Calculated properties

GaZr3N2 (P63/mmc)
functional: r2SCAN
density: 6.99 g/cm³
energy above competing phases: 65 meV/atom
cohesive energy: 6.39 eV/atom
states at Fermi level: 0.46 per eV per atom

tetragonal Mg₄ReIn₈Sn₃As₁₆ (I-4m2, no. 119)
functional: r²SCAN+rVV10
bulk modulus: 59 GPa

cubic ZrFeSb (F-43m, no. 216)
functional: r2SCAN
density: 7.60 g/cm³
energy above competing phases: 117 meV/atom
cohesive energy: 4.73 eV/atom
states at Fermi level: 0.38 per eV per atom

CuGeAsSe (Pmn21)
functional: r2SCAN
volume: 21.8 Å³/atom

tetragonal ZrPt₅Ga (P4/mmm, no. 123)
functional: r2SCAN
formation energy: -0.91 eV/atom

Ba2CdSb2 (Cmc21), (130) surface
functional: r²SCAN+rVV10
ionization energy: 3.32 eV

tetragonal Li₈Hg(110) slab (I4/mmm, no. 139)
functional: r2SCAN
surface energy: 0.48 J/m2

orthorhombic Sr₂NbO₄(100) slab (Cmce, no. 64)
functional: r2SCAN
surface energy: 0.97 J/m2

hexagonal TbPt₂Al (P6₃/mmc, no. 194)
functional: r2SCAN
density: 12.81 g/cm³
energy above competing phases: 16 meV/atom
states at Fermi level: 0.46 per eV per atom

rock salt scandium(III) nitride, anion: N
functional: r2SCAN
energy of hydrolysis to NH3: -1.51 eV per H₂O

hexagonal Sc₂GeN (P6₃/mmc, no. 194)
functional: r2SCAN
net magnetic moment: 0.00 μB/atom

NdPdP (P63/mmc), interstitial Be
functional: r2SCAN
remark: 4f moments left out
binding energy of one added Be atom: -1.88 eV
volume that one added Be atom takes up: 11.0 Å³
change of the cell's net moment with one Be atom added: 0.00 μB

orthorhombic HfZrP(101) slab (Pnma, no. 62)
functional: r2SCAN
adsorption energy of whole H2 in r2SCAN: -0.41 eV

half-Heusler lithium zinc nitride
functional: r²SCAN+rVV10
formation energy: -0.42 eV/atom
lab value: formation enthalpy = -137 kJ/mol (powder, high-temperature oxide melt drop solution calorimetry)

tetragonal Sr₂MnSbO₆ (I4/m, no. 87)
functional: HSE06
largest atomic moment: 3.30 μB
magnetisation: 0.38 T
lead of parallel spins over the best other order: 2 meV per magnetic atom

orthorhombic KBaVO₄(210) slab (Pnma, no. 62)
functional: r²SCAN+rVV10
surface energy: 0.64 J/m2

cubic Sr₂Ru₂O₇ (Fd-3m, no. 227)
functional: r2SCAN
net magnetic moment: 0.02 μB/atom

tetragonal Rh₂Se₉Cl₆ (I4₁/a, no. 88)
functional: r²SCAN+rVV10
formation energy: -0.48 eV/atom

monoclinic ordered ZnSn₀.₅Si₀.₅N₂ (Pc, no. 7)
functional: r2SCAN
bulk modulus: 178 GPa

Rb2PrCl5 (Pnma)
functional: r²SCAN+rVV10
formation energy: -2.58 eV/atom

C15 HfW2 (Fd-3m), (331) surface
functional: r2SCAN
work function: 3.80 eV

FeAsTe (P21/c)
functional: r²SCAN+rVV10
density: 8.08 g/cm³
energy above competing phases: -17 meV/atom
cohesive energy: 3.64 eV/atom
lab value: density = 7.98 g/cm³ (arsenopyrite type, 298 K, X-ray density)

tetragonal Na₂ZnSnS₄ (I-4, no. 82)
functional: r2SCAN
density: 3.03 g/cm³
energy above competing phases: 28 meV/atom
cohesive energy: 3.33 eV/atom

otavite (CdCO3) (R-3c)
functional: r²SCAN+rVV10
density: 5.05 g/cm³
energy above competing phases: -192 meV/atom
cohesive energy: 5.06 eV/atom
lab value: density = 5.0265 g/cm³ (otavite, X-ray)